Computed values

| Crystal | Symmetry | System | lab value | Functional | Remark | Result |
|---|---|---|---|---|---|---|
| CdAl4P4Te | R3m | - | - | DFT (LDA) | doubtful: the gap is so narrow that the bands may be crossed or inverted | calculated energy gap 0.11 eV |
| CaAl3Zn | I4mm | - | - | SevenNet-0 (machine-learned potential) | - | incompressibility 59 GPa |
| NiAs-type titanium monosulphide | - | - | - | DFT (LDA) | without LO-TO splitting | top zone-centre optical mode 373 1/cm |
| MgTe4V2 | C2/m, no. 12 | - | - | PBEsol+DMFT | - | largest long-lived d-shell local moment in the paramagnetic state 2.265 μB; largest equal-time local magnetic moment of any d shell 2.695 μB |
| Al4Ir5Zn | P4/mmm, no. 123 | - | - | DFT-HSE06 | - | DOS near EF (about ±0.2 eV) 0.106 states/eV per atom |
| Be2CdS3SeTe2Zn3 | P1, no. 1 | - | - | DFT-PBEsol | - | ΔEf -0.61 eV per atom |
| Al2In4PSb5 | P3m1, no. 156 | ε_biax = -1.5% in the (0001) plane | - | r²SCAN+SOC | - | V/N 30.9 Å³/atom |
| trigonal elemental selenium | - | ε_biax = +4.5% in the (0001) plane | - | r²SCAN+D3(BJ) | - | strain energy 5.370 meV/atom; mean in-plane stress σ∥ (positive = tensile) 0.708 GPa |
| Sn3O4 | P21/c | - | - | r²SCAN+rVV10 | - | lowest zone-center optical phonon frequency (negative if imaginary) 77.24 1/cm |
| GeRh2Zn | P4/mmm, no. 123 | - | - | DFT-r2SCAN | - | lowest zone-center optical phonon frequency (negative if imaginary) 92.93 1/cm |
| CuLiSc4 | Cmmm, no. 65 | - | - | DFT-HSE06 | - | magnetic moment 0.40 μ_B/atom |
| RbAgTiF6 | P312 | - | - | BEEF-vdW | - | calculated energy gap 2.82 eV |
| PtRu | P4/mmm, no. 123 | - | - | MACE-MPA-0 (machine-learned potential) | - | V/N 14.6 Å³/atom |
| AlF6RbSn | P1, no. 1 | - | - | DFT-PBEsol | doubtful | direction-averaged hole mass mh (harmonic mean) 2.117 m_e |
| Al5PSb4 | R3m, no. 160 | - | - | DFT (LDA) | - | calculated energy gap 0.19 eV |
| Heusler Co2FeGa | - | ε_biax = +2.4% in the (001) plane | unstrained Co2FeGa (Fm-3m): volume = 11.80 Å³/atom (diffraction) | PET-OMat-S (machine-learned potential) | - | V/N 11.9 Å³/atom |
| cristobalite-type boron arsenate | I-4, no. 82 | ε_biax = -2.4% in the (110) plane | unstrained BAsO4 (H0_7, I-4): a = 4.468, c = 6.81 Å; unstrained BAsO4 (I-4): density = 3.64 g/cm³ | DFT-r2SCAN | - | unit-cell parameter c 6.660 Å; density 3.723 g/cm^3; avg. NN distance rNN 1.504 Å; shortest O–X distance (X in the first shell) 1.466 Å; maximum distance from O to its first-shell neighbors 1.468 Å; out-of-plane strain ε⊥ for the (110) orientation 1.669 % |
| Mg6PtAg | I4/mmm | - | - | DFT-HSE06 | - | calculated energy gap 0.00 eV |
| IrMo3Nb4 | Pmmm, no. 47 | - | - | MACE-MPA-0 (machine-learned potential) | - | ΔEf -0.24 eV per atom |
| F2O6P2Ti | P-3, no. 147 | - | - | r²SCAN+D3(BJ) | doubtful | conduction-band effective mass 2.51 m_e |
| Ba2FeH6 | Fm-3m, no. 225 | - | - | MS-B86bl | doubtful | direction-averaged hole mass mh (harmonic mean) 7.739 m_e |
| NiP4Rh3Ru4 | P-43m, no. 215 | - | - | DFT-PBEsol | - | V/N 13.5 Å³/atom |
| Sb2Se5Si2Te | P1, no. 1 | at 1 GPa | - | rVV10 | - | V/N 27.4 Å³/atom |
| CaPt3SrZn | R3m, no. 160 | at 15 GPa | - | rMS-RPBEl | - | V/N 17.3 Å³/atom |